BaAl2TiO6 in R32; rigid-ion Morse (force field) (remark: without LO-TO splitting); top zone-centre optical mode 847 cm^-1
ScInN2 in R-3m, uniaxial strain ∥ [0001]: -1.5%; DFT-PBEsol (remark: without LO-TO splitting); top zone-centre optical mode 586 cm^-1
CrNbN2 in R-3m; MACE-MPA-0 (machine-learned potential) (remark: without LO-TO splitting); top zone-centre optical mode 481 cm^-1
Pb3HfTi2O9 in P4mm; DFT-PBE (remark: without LO-TO splitting); top zone-centre optical mode 848 cm^-1
zinc-blende scandium nitride; DFT-PBEsol (remark: without LO-TO splitting); top zone-centre optical mode 502 cm^-1; vs observed: ScN (Fm-3m): highest zone-centre phonon = 340.7 cm⁻¹ (film, spectroscopic ellipsometry)
In5Ga3Se6S2 in P3m1; PET-MAD-S 1.6+D3(BJ) (machine-learned potential) (remark: without LO-TO splitting); top zone-centre optical mode 294 cm^-1
Si3GeSn2 in Imm2; MACE-MPA-0 (machine-learned potential) (remark: without LO-TO splitting); top zone-centre optical mode 382 cm^-1
Cu2WS4 in P-42m, +3% biaxial strain in the (001) plane; PBE+D3(BJ) (remark: without LO-TO splitting); top zone-centre optical mode 447 cm^-1
Al4P2AsSb in P-42m, uniaxial strain ∥ [110]: -2.4%; GFN1-xTB (tight binding) (remark: without LO-TO splitting); top zone-centre optical mode 404 cm^-1
Pb3Hf2TiO9 in P4/mmm; MACE-MPA-0 (machine-learned potential) (remark: without LO-TO splitting); top zone-centre optical mode 775 cm^-1
B2 AlRu in Pm-3m, uniaxial strain ∥ [111]: -3%; DFT-PBEsol (remark: without LO-TO splitting); top zone-centre optical mode 371 cm^-1
YF3 (yttrium fluoride) in P-3m1, under 12 GPa; PET-OMat-S+D3(BJ) (machine-learned potential) (remark: without LO-TO splitting); top zone-centre optical mode 517 cm^-1; vs observed: YF3 (Pnma) at ambient pressure: highest zone-centre phonon = 514 cm⁻¹ (295 K, polarized Raman)
Ti2V2Si3Pd in Pmmm; PET-OMat-S (machine-learned potential) (remark: without LO-TO splitting); top zone-centre optical mode 390 cm^-1
MoSSe, sheet, +2% biaxial strain in its plane; DFT-PBE (remark: without LO-TO splitting); top zone-centre optical mode 419 cm^-1
BN (boron nitride) in F-43m, under biaxial strain of +2% in the (001) plane, other dimensions fixed; CHGNet 0.3.0 (machine-learned potential) (remark: without LO-TO splitting); top zone-centre optical mode 751 cm^-1; vs observed: unstrained BN (zinc blende (cubic), F-43m): highest zone-centre phonon = 1056 cm⁻¹ (Raman scattering)
NaSr2SiCl in P4mm; DFT-PBEsol (remark: without LO-TO splitting); top zone-centre optical mode 260 cm^-1